First-principles data

Q: What does PET-OMat-S (machine-learned potential) give for LuCoNiO4 (R3m)?
A: The incompressibility is 140 GPa.

Q: What does DFT-PBEsol give for AlGaCu2O4 (P-3m1)?
A: The volume per atom is 10.4 Å3/atom.

Q: What does PBE+D3(BJ) give for ordered In0.5Ga0.5S (P-3m1) (+0.75% biaxial strain in the (0001) plane) (remark: without LO-TO splitting)?
A: The highest Γ-point phonon frequency is 318 cm-1.

Task: estimate the DFT-PBE result for K4ZnCSe (R3m) (-3% biaxial strain in the (0001) plane) (remark: doubtful).
Answer: average DOS within approximately ±0.2 eV of the Fermi level 0.073 states/eV per atom

Q: What does vdW-DF-cx give for Pb4Sb2S5Te2 (R-3m) (-0.8% uniaxial strain along [1-100]) (remark: doubtful: the gap is so narrow that the bands may be inverted)?
A: The mh* (harmonic average over directions) is 0.101 m0.

Task: estimate the DFT-PBEsol result for ZnMg6O7 (R-3m) (-1% uniaxial strain along [11-20]).
Answer: calculated direct gap Eg,dir 3.473 eV

Task: estimate the PET-OMat-S (machine-learned potential) result for Cd2BeS2Se (P3m1).
Answer: formation energy per atom -0.66 eV per atom

Task: estimate the LAK result for AlBN2 (P3m1) (-1.2% biaxial strain in the (0001) plane).
Answer: volume per atom 8.1 Å3/atom

Q: What does PET-OMat-S (machine-learned potential) give for ordered W0.25Mo0.75 (C2/m) (R-3m order)?
A: The E − E(P2/m ordering) is 0.473 meV atom⁻¹.

Q: What does MACE-MPA-0 (machine-learned potential) give for anti-CdCl2-type Cs2O (-3.6% biaxial strain in the (0001) plane) (remark: doubtful: it relaxed to a cell whose proportions differ from the given one's by over 8%)?
A: The volume per atom is 40.8 Å3/atom.
Measurements on unstrained Cs2O (R-3m) find a volume of 33.10 Å³/atom (diffraction).

Q: What does r2SCAN+rVV10 give for Mn2YbSb2 (P-3m1) (-3% biaxial strain in the (0001) plane) (remark: 4f levels left out; 4f moments left out)?
A: The calculated direct gap Eg,dir is 0.947 eV.

Q: What does DFT-PBEsol give for AgLaO2 (R-3m) (on the lattice of NaLaO2)?
A: The calculated direct gap Eg,dir is 2.413 eV.